First-principles data

MgBeGe2AsP3 (P1) by r2SCAN → static dielectric constant 11.4
Na2In2OSe3 (C2), on the lattice of Na2Ga2OSe3 by r²SCAN+D4 → static dielectric constant 8.6
alpha-ZnP2, uniaxial strain ∥ [001]: -2.25% by r2SCAN → static dielectric constant 9.9; vs experiment: unstrained ZnP2 (P21/c): static permittivity 9.1 (along a)
Ba2HFI2 (P-4m2, #115), uniaxial strain ∥ [110]: +0.8% by PBEsol → static dielectric constant 9.8
Si2CN4 (Aea2, #41), shear strain of +2.25% between the [001] and [100] directions by r²SCAN+D3(BJ)-ATM → static dielectric constant 6.3
magnesium vanadium oxide Mg2V2O7 (C2/m, #12), ε_biax = -1.5% in the (100) plane by r²SCAN+D3(BJ) → static dielectric constant 51.9; vs experiment: unstrained Mg2V2O7 (P-1): static permittivity 10.5 (polycrystal, microwave dielectric measurement)
strontium lead oxide SrPbO3 (C2/m, #12) by PBEsol (remark: doubtful) → static dielectric constant 13.2
KHI2 (I4/mcm), -1.5% biaxial strain in the (001) plane by PBEsol → static dielectric constant 8.6
beta-BaZrP2O8 by r²SCAN+D3(BJ) → static dielectric constant 12.2
scheelite-type YVO4 (I41/a, #88), uniaxial strain ∥ [001]: -1% by r2SCAN → static dielectric constant 15.5; vs experiment: unstrained YVO4 (I41/amd): static permittivity 11.03 (polycrystal, microwave TE01δ resonator)
calcium gallium phosphide Ca3Ga2P4 (C2/c, #15) by r2SCAN → static dielectric constant 18.6
cesium beryllium phosphide CsBe4P3 (P4/mmm, #123) by PBEsol (remark: doubtful) → static dielectric constant 15.4
ordered In0.4Al0.6As0.6P0.4 (R3m, #160), P = 3 GPa by r2SCAN → static dielectric constant 10.8
SrCd3In6O12Te (R3m) by PBEsol (remark: doubtful) → static dielectric constant 9.8
CaSb2SnO6 (R3, #146) by r2SCAN (remark: doubtful) → static dielectric constant 7.8
lead tin zinc sulfide PbSn2ZnS4 (Cm, #8) by PBEsol (remark: doubtful) → static dielectric constant 34.1
Li2HfWO6 (R-3) by r2SCAN → static dielectric constant 65.0
barium titanium nitride BaTiN2 (I-42d, #122), P = 5 GPa by PBEsol → static dielectric constant 20.0
ordered Mg0.5Cd0.25Zn0.25S (P-42m, #111) by PBEsol+U → static dielectric constant 7.9
zinc aluminum selenide ZnAl2Se4 (P-42m, #111), uniaxial strain ∥ [110]: -0.75% by PBEsol+U → static dielectric constant 9.4
RaInO6I (P312), on the lattice of RaAlO6I by r2SCAN → static dielectric constant 10.3
PbSbO2I (Cmcm, #63) by PBEsol → static dielectric constant 27.5
N2H8AtCl (F-43m) by PBEsol → static dielectric constant 12.5
lithium barium arsenide Li4BaAs2 (R-3m, #166) by PBEsol (remark: doubtful) → static dielectric constant 20.1
ordered KMgP0.5As0.5 (P4mm, #99) by PBEsol → static dielectric constant 11.7
Cd4BeSeTe4 (I-4m2, #119) by PBEsol (remark: doubtful) → static dielectric constant 11.4
lanthanum zirconium niobium oxide LaZrNbO6 (P312, #149) by r²SCAN+D3(BJ)-ATM → static dielectric constant 29.0
NbGaF6 (R-3) by r2SCAN → static dielectric constant 14.1
Sr2AuBiO6 (C2/m), +0.8% biaxial strain in the (010) plane by r2SCAN → static dielectric constant 15.1
LiHS (Ama2, #40) by PBEsol → static dielectric constant 5.3
BaSrHfPtO6 (Cm) by r²SCAN+D3(BJ)-ATM → static dielectric constant 21.1
calcium magnesium oxide CaMg7O8 (P3m1, #156) by PBEsol → static dielectric constant 6.6